Crystal & Symmetry & Case & Method & Remark & Calculated direct band gap [eV] & observed \\
\hline
GaInN2 & P63mc & at 4 GPa & DFT-PBEsol & - & 0.322 & In0.5Ga0.5N (alloy, wurtzite, P63mc): band gap 1.75 eV (film, 295 K, optical absorption) \\
NaSi & C2/c & - & DFT-PBE & - & 1.175 & - \\
cubic GeTe & Fm-3m & - & hybrid DFT (HSE06) & - & 0.551 & - \\
rock-salt BaSe & Fm-3m & - & TASK & - & 3.706 & smallest direct gap 3.66 eV (NaCl type, single crystal, 2 K, direct gap at X point) \\
SrZrO3 & Pm-3m & at 20 GPa & HSE06@PBE & - & 5.617 & - \\
SnSSe & P-3m1 & -2.4% (0001) biaxial strain & DFT (LDA) & - & 1.002 & - \\
MoSeTe & R3m & (0001) plane strained biaxially by +2%, remaining dimensions unchanged & GW (G0W0@PBE) & - & 1.561 & - \\
2H-MoTe2 & P63/mmc & - & rev-vdW-DF2 & - & 1.025 & smallest direct gap 1.03 eV (room-temperature photoluminescence) \\
Ga5InP6 & Cm & +1.5% (001) biaxial strain & PBE0@PBE & - & 2.401 & - \\
Ga2BiLaO6 & P4/mmm & at 9 GPa & mBJ & - & 3.562 & - \\
Sn4S5Se3 & Cm & Cm order with 50% unlike pairs & HSE06@PBE & - & 1.301 & SnS1.25Se0.75 (alloy, P-3m1): optical gap 1.71 eV (300 K, piezoreflectance) \\
Al3BP2As2 & Pmm2 & - & DFT (LDA) & - & 0.578 & - \\
defect chalcopyrite Ga2CdTe4 & - & - & WC & - & 0.962 & - \\
Al2InScN4 & P3m1 & -2% (10-10) biaxial strain & GW (G0W0@PBE) & - & 2.566 & - \\
Al2Ga2PAs3 & Cm & - & DFT (r2SCAN) & - & 1.301 & - \\
Zr3HfO8 & Pmmm & - & PBE0 & - & 5.768 & - \\
Hg4MgS5 & I-4 & - & DFT-PBEsol & - & 0.175 & - \\
alpha-KHF2 & I4/mcm & +1.5% uniaxial strain along [100], other dimensions held & HSE06@PBE & - & 9.059 & - \\
K4TeO5 & P-1 & - & PBE0 & - & 4.335 & - \\
CaF2 & Fm-3m & - & PBE+D4 & - & 7.386 & smallest direct gap 12.1 eV (far-UV reflectance) \\
MoHfLi2O6 & R3 & (0001) plane strained biaxially by +1.6%, remaining dimensions unchanged & hybrid DFT (HSE06) & - & 4.628 & - \\
SnGeSi2O8 & Pm & at 7.5 GPa & GW (G0W0@PBE) & - & 4.527 & - \\
tetragonal TiSrO3 & I4/mcm & - & DFT-PBE & - & 1.999 & band gap 3.26 eV (perovskite, single crystal, 3 K, optical absorption) \\
ZrSe2 & P-3m1 & - & DFT-PBE & doubtful: the gap is so narrow that the bands may be crossed or inverted & 0.951 & smallest direct gap 1.61 eV \\